Computed values

GGA-PBEsol predicts that Cs2Rb2BeP2 in R-3m has a cell volume per atom of 37.0 A^3/atom.
GGA-PBEsol gives cubic BaLa₂Se₄ in Fd3̄m a cell volume per atom of 36.5 A^3/atom.
LDA gives orthorhombic VWIrPt in Pmmm a cell volume per atom of 14.0 A^3/atom.
vdW-DF3-opt1 gives tetragonal ZrNiGe₂ in P4/nmm a cell volume per atom of 15.9 A^3/atom.
PET-OMat-S (machine-learned potential) predicts that cubic AlN in F4̄3m (external pressure of 16 GPa) has a cell volume per atom of 9.9 A^3/atom. In experiments on AlN (P63mc) at ambient pressure, the volume is 10.43 Å³/atom (diffraction).
GGA-PBEsol predicts that triclinic Ge₃Se₄O₂ in P1 ((010) biaxial strain, ε = +2.4%) has a cell volume per atom of 23.2 A^3/atom.
SevenNet-l3i5 (machine-learned potential) predicts that PbCl2 in P21/m (+1% biaxial strain in the (100) plane) has a cell volume per atom of 31.1 A^3/atom. In experiments on unstrained PbCl2 (Pnma), the volume is 25.91 Å³/atom (diffraction).
r2SCAN+D3(BJ)+SOC predicts that tetragonal Y₃AuCu₂ in P4/mmm has a cell volume per atom of 21.1 A^3/atom.
TM predicts that NiCu4 in C2/m (remark: doubtful: the cell isn't fully relaxed) has a cell volume per atom of 11.1 A^3/atom.
GGA-PBEsol predicts that tetragonal Ru₂Al₃ in I4/mmm (-2% [100] uniaxial strain) has a cell volume per atom of 13.3 A^3/atom.
r²SCAN predicts that Fe2Zn3 in P-3m1 has a cell volume per atom of 14.7 A^3/atom.
HSE predicts that CdPbGeO4 in Pmc21 (-0.8% biaxial strain in the (100) plane) has a cell volume per atom of 13.8 A^3/atom.
optB88-vdW gives rhombohedral ordered Cd₀.₇₅Hg₀.₂₅S₀.₅Se₀.₅ in R3m a cell volume per atom of 28.3 A^3/atom.
GGA-PBEsol predicts that tetragonal TiRh₂Pd in P4/mmm has a cell volume per atom of 13.9 A^3/atom.
r2SCAN+SOC predicts that Mo3WIr2Cu2 in C222 has a cell volume per atom of 14.2 A^3/atom.
SG4 gives monoclinic ordered ScAl₀.₂₅Ga₀.₇₅ in Cm (external pressure of 5 GPa) a cell volume per atom of 18.2 A^3/atom.
LDA gives monoclinic ordered In₀.₅Ga₀.₅As₀.₂₅P₀.₅Sb₀.₂₅ in P2 ((100) biaxial strain, ε = -1%) a cell volume per atom of 24.6 A^3/atom.
r²SCAN gives D1a WNi₄ (-1.2% [110] uniaxial strain) a cell volume per atom of 11.3 A^3/atom. Experimentally, unstrained WNi4 (I4/m) has a volume of 11.67 Å³/atom (diffraction).
BEEF-vdW predicts that cubic Sr₃InO in Pm3̄m ((001) biaxial strain, ε = +2%) has a cell volume per atom of 29.5 A^3/atom.
WC predicts that MgCdRh2N2 in P4/mmm has a cell volume per atom of 13.5 A^3/atom.
r²SCAN predicts that rhombohedral Lu₃N₂ in R3̄m has a cell volume per atom of 16.5 A^3/atom.
r²SCAN predicts that rhombohedral ordered ScTe₀.₅S₀.₅ in R3m has a cell volume per atom of 21.1 A^3/atom.
optB88-vdW predicts that W4Se5Te3 in P3m1 has a cell volume per atom of 23.3 A^3/atom.
BEEF-vdW predicts that monoclinic LaAg₃Zn in Cm has a cell volume per atom of 22.4 A^3/atom.
r²SCAN predicts that C40 TaSi2 in P6422 has a cell volume per atom of 14.4 A^3/atom. In the lab, it shows a volume of 14.47 Å³/atom (diffraction).
PBEsol+D3(BJ) gives N2O in Pnma (at 1 GPa) a cell volume per atom of 13.7 A^3/atom.
HSE predicts that tetragonal CaIr₂SiGe in I4mm ((100) biaxial strain, ε = +1%) has a cell volume per atom of 17.4 A^3/atom.
GGA-PBEsol gives Nb3AlC in Pm-3m a cell volume per atom of 15.5 A^3/atom.
GGA-PBEsol predicts that CaGaAlS4 in P4/nbm has a cell volume per atom of 21.3 A^3/atom.
LDA gives Sn2GeSi in P-4m2 (at 8 GPa) a cell volume per atom of 24.7 A^3/atom.
r2SCAN+rVV10 gives monoclinic BiSb₃Se₄Te₂ in Cm a cell volume per atom of 29.5 A^3/atom.
BEEF-vdW gives tetragonal Y₃CuNi₂ in P4/mmm a cell volume per atom of 20.2 A^3/atom.